With PBEsol, we obtain for TaNb3V2C3 (P3m1, trigonal) a volume of 12.8 Å³/atom.

With r²SCAN, we obtain for RuPSe (P21/c, monoclinic) a volume of 16.4 Å³/atom.

Calculations on Ca4AsP11 (P1) (+1% biaxial strain in the (100) plane) with PBEsol yield a volume of 21.4 Å³/atom.

With PET-OMat-S (machine-learned potential), we obtain for ZrAl (Pnma, orthorhombic) a volume of 19.5 Å³/atom.

With r2SCAN+rVV10, we obtain for chromium dioxide (CrO2) (Pa-3, cubic) a volume of 8.7 Å³/atom. In the lab, CrO2 (P42/mnm) shows a volume of 9.50 Å³/atom (diffraction).

Calculations on Ruddlesden-Popper barium orthostannate (under biaxial strain of +0.8% in the (001) plane) with PET-OMat-S (machine-learned potential) yield a volume of 17.3 Å³/atom. When unstrained Ba2SnO4 (I4/mmm) is measured, the volume is 16.17 Å³/atom (diffraction).

With PET-OMat-S (machine-learned potential), we obtain for K2Na2SiO4 (C2/m) a volume of 14.3 Å³/atom.

Calculations on Li2HgSiSe4 (I-42m, tetragonal) with HSE06 yield a volume of 24.0 Å³/atom.

With rMS-RPBEl, we obtain for WZnAl2 (I-4m2) (at 10 GPa) a volume of 13.8 Å³/atom.

With EAM (force field), we obtain for CoCuPd8 (Cmmm, orthorhombic) (pressure: 6 GPa) a volume of 13.7 Å³/atom.

Calculations on MgBe2ZnSe3S (Cm, monoclinic) with r2SCAN+D3(BJ)-ATM yield a volume of 19.6 Å³/atom.

With r2SCAN+SOC, we obtain for Ta3Cu2 (I4/mmm, tetragonal) (pressure: 4 GPa) a volume of 15.2 Å³/atom.

With PET-OMat-S (machine-learned potential), we obtain for Nb2Ti2CN (Pm, monoclinic) a volume of 13.4 Å³/atom.

Calculations on Hf3CN2 (Immm) with HISS+SOC yield a volume of 11.8 Å³/atom.

Calculations on TaInO2 (R-3m, rhombohedral) with MS-B86bl yield a volume of 15.0 Å³/atom.

Calculations on BaPdTe (F-43m, cubic) with B1WC yield a volume of 28.9 Å³/atom.

With PBEsol, we obtain for Gd3ScO (Pm-3m) (at 6 GPa) (remark: not the ground state) a volume of 20.9 Å³/atom.

Calculations on 1T-tantalum(IV) sulfide (P-3m1, trigonal) with rVV10 yield a volume of 19.9 Å³/atom. Measurements on TaS2 (Fmm2) find a volume of 35.06 Å³/atom (diffraction).

With r²SCAN, we obtain for Ti4AuC2S (P-6m2) a volume of 13.2 Å³/atom.

Calculations on Ca3Ti2O7 (I4/mmm, tetragonal) with PBEsol yield a volume of 11.9 Å³/atom.

With PET-OMAD-S (machine-learned potential), we obtain for Rb4AuBr3 (Cmmm, orthorhombic) a volume of 40.3 Å³/atom.

With LDA, we obtain for GaB2NAs2 (P3m1, trigonal) a volume of 12.9 Å³/atom.

Calculations on HfTi2Mg (P4/mmm, tetragonal) with LDA yield a volume of 17.8 Å³/atom.

With MS0, we obtain for GaAl2BP4 (Pmm2, orthorhombic) (pressure: 4.5 GPa) a volume of 17.3 Å³/atom.